compound & space group & case & functional & remark & result & lab value \\
\hline
B2 AlCo & - & - & SevenNet-0 (machine-learned potential) & - & volume 11.6 Å³/atom & - \\
Cs₂MnS₂ & Ibam & - & MACE-MPA-0 (machine-learned potential) & - & volume 34.2 Å³/atom & volume = 33.54 Å³/atom (diffraction) \\
GaIn₂N₄Sc & Cm & -0.5% biaxial strain parallel to (001) & HSE & - & computed smallest direct gap 2.103 eV & - \\
CGe₇ & P3m1 & - & GGA-PBEsol & - & volume 20.1 Å³/atom & - \\
Fe₂MnNi₂ & R-3m & - & LDA & doubtful & density of states within about 0.2 eV of the Fermi level 1.309 states/eV per atom; spin polarisation near the Fermi level -23.30 %; largest spin moment on one atom 1.167 μB & - \\
FeLa₂S₆Ti & Fm-3m & P = 3 GPa & r²SCAN & - & volume 19.1 Å³/atom & - \\
2H-barium manganite & P6₃/mmc & - & LDA+U & doubtful: it includes the strain energy of another functional's geometry & energy relative to the P63mc structure 0.57 meV/atom & - \\
antiperovskite CCdNi₃ & Pm-3m & - & GGA-PBE & - & computed band gap 0.00 eV & band gap = 0 eV (cubic anti-perovskite, a metal, no gap) \\
N₃P₂Sc₅ & R-3m & - & LAK & - & density of states within about 0.2 eV of the Fermi level 0.190 states/eV per atom & - \\
O₂PbSeZr & P4/mmm & P = 5 GPa & GGA-PBEsol & without LO-TO splitting & highest zone-center phonon 462 cm-1 & - \\
Sr₂NiMoO₆ (strontium nickel molybdate) & I4/m & uniaxial strain ∥ [100]: +3% & GGA-PBEsol & - & largest spin moment on one atom 1.547 μB & unstrained Sr2NiMoO6 (I4/m): ordered moment = 1.92 μB (for Ni, 2 K, neutron powder diffraction) \\
ZrSiO₄ (zirconium silicate) & Cmmm & - & GW (G0W0 from PBE) & - & computed band gap 3.13 eV & ZrSiO4 (body-centred tetragonal, I41/amd): band gap = 6.5 eV (approximate) \\
Al₄CoNi₂Rh & Fmm2 & - & LDA & doubtful: it includes the strain energy of another functional's geometry & energy relative to the Pmmm order 7.286 meV/atom & - \\
Hg₂SSe & P3m1 & +3% biaxial strain parallel to (0001) & GGA-PBEsol & - & energy relative to the unstrained cell 13.03 meV/atom; mean in-plane stress, positive in tension 2.540 GPa & - \\
Al₂S₃ (aluminum sulfide) & R-3c & - & SevenNet-l3i5 (machine-learned potential) & without LO-TO splitting & highest zone-center phonon 408 cm-1 & - \\
MgZnO2 & P3m1 & -4.5% biaxial strain in the (0001) plane, other dimensions held & GW (G0W0 from PBE) & - & computed smallest direct gap 3.867 eV & MgZnO2 (alloy, P63mc): band gap = 4.5 eV (film) \\
AlSb (aluminum antimonide) & F-43m & +2.4% biaxial strain parallel to (111) & PBE+D3(BJ) & - & electron effective mass 0.16 m_e & unstrained AlSb (F-43m): electron mass = 0.3 m_e (approximate) \\
TlSe-type InTe₂Tl & I4/mcm & - & GGA-PBEsol & - & volume 29.5 Å³/atom & volume = 32.28 Å³/atom (diffraction) \\
CaSrZrSnO6 & P4/mmm & - & GGA-PBEsol & - & formation energy -2.78 eV/atom & - \\
AlAsGaN & P3m1 & under biaxial strain of -3% in the (0001) plane, other dimensions fixed & LAK & doubtful & density of states at the Fermi level 0.101 states/eV per atom & - \\
CuI₂Na & R-3m & - & r2SCAN+rVV10 & - & volume 27.3 Å³/atom & - \\
BiSbSc₂Se₄Te₂ & - & sheet, in-plane strain: +1%, biaxial & r²SCAN & - & electron effective mass 0.21 m_e & - \\
InO₆Sc₃ & R3 & - & GGA-PBE & - & formation energy -3.02 eV/atom & - \\
AgCo₂FeNi₄ & Pmm2 & - & GGA-PBEsol & - & magnetic moment 1.01 μB/atom & - \\